{"compound": "RbTlAu2I4", "space_group": "I222", "method": "HSE06", "cell volume per atom [Å3/atom]": 43.6}
{"compound": "PdNi₂AsTe", "space_group": "P2₁/m, no. 11", "method": "r2SCAN", "lattice constant a [Å]": 5.925, "b [Å]": 3.763, "c-axis length [Å]": 7.538, "crystal density [g/cm³]": 8.432, "average nearest-neighbour interatomic distance [Å]": 2.386, "∠(a, c) of the conventional cell [deg]": 92.45}
{"compound": "BaAl₂ZrO₆", "space_group": "P2₁/c, no. 14", "system": "at 10 GPa", "method": "HSE06", "calculated band gap [eV]": 5.64}
{"compound": "chalcopyrite CdSiAs₂", "method": "rMS-RPBEl", "strong-absorption edge at α = 10 × 10⁴ cm⁻¹ [eV]": 1.958, "reflectance at 589 nm [%]": 43.47, "index of refraction at 589 nm": 4.676, "extinction coefficient at 589 nm": 0.933, "index of refraction at 193 nm": 1.332, "extinction coefficient at 193 nm": 2.391}
{"compound": "Y₂ScNbO₇", "space_group": "Cmcm, no. 63", "method": "WC", "calculated min. direct gap [eV]": 2.995}
{"compound": "ZnGeS₃", "space_group": "R3̄, no. 148", "method": "revTPSS", "me* [mₑ]": 0.17}
{"compound": "RbRhSe2", "space_group": "R-3m", "method": "LDA", "calculated min. direct gap [eV]": 0.847}
{"compound": "Ti₂AlC MAX phase", "system": "-1% uniaxial strain along [1-100]", "method": "LDA", "mean density of states in a window of roughly ±0.2 eV centred on EF [states/eV per atom]": 0.333, "energy difference ΔE with respect to the unstrained lattice [meV/atom]": 1.327, "axial stress under uniaxial loading (tensile positive) [GPa]": -3.173}
{"compound": "Hf₂MnCo₃", "space_group": "R3̄m, no. 166", "method": "HSE06", "remark": "doubtful: it includes the strain energy of another functional's geometry", "ΔHf [eV/atom]": -0.08}
{"compound": "Zr₂TaNbGe₂", "space_group": "Immm, no. 71", "method": "PBEsol", "ΔHf [eV/atom]": -0.74}
{"compound": "VSn4", "space_group": "I-42m", "method": "PBEsol", "cell volume per atom [Å3/atom]": 23.6}
{"compound": "CsCoCl₃", "space_group": "P6₃/mmc, no. 194", "method": "r2SCAN", "cell volume per atom [Å3/atom]": 27.2, "experiment": "volume 27.09 Å³/atom (diffraction)"}
{"compound": "NbAg₃", "space_group": "P4/nmm, no. 129", "system": "-1.5% uniaxial strain along [001]", "method": "M06-SX", "calculated band gap [eV]": 0.00}
{"compound": "K₅CuO₂Te", "space_group": "P4/mmm, no. 123", "method": "MACE-MPA-0 (machine-learned potential)", "bulk modulus B0 [GPa]": 23}
{"compound": "Ba₃Sr₃Cr₅O₁₅", "space_group": "P1, no. 1", "method": "PBE+U", "ΔHf [eV/atom]": -2.67}
{"compound": "Nb₂Ru₃Sn₂", "space_group": "R3m, no. 160", "method": "PET-OMAD-S (machine-learned potential)", "cell volume per atom [Å3/atom]": 17.2}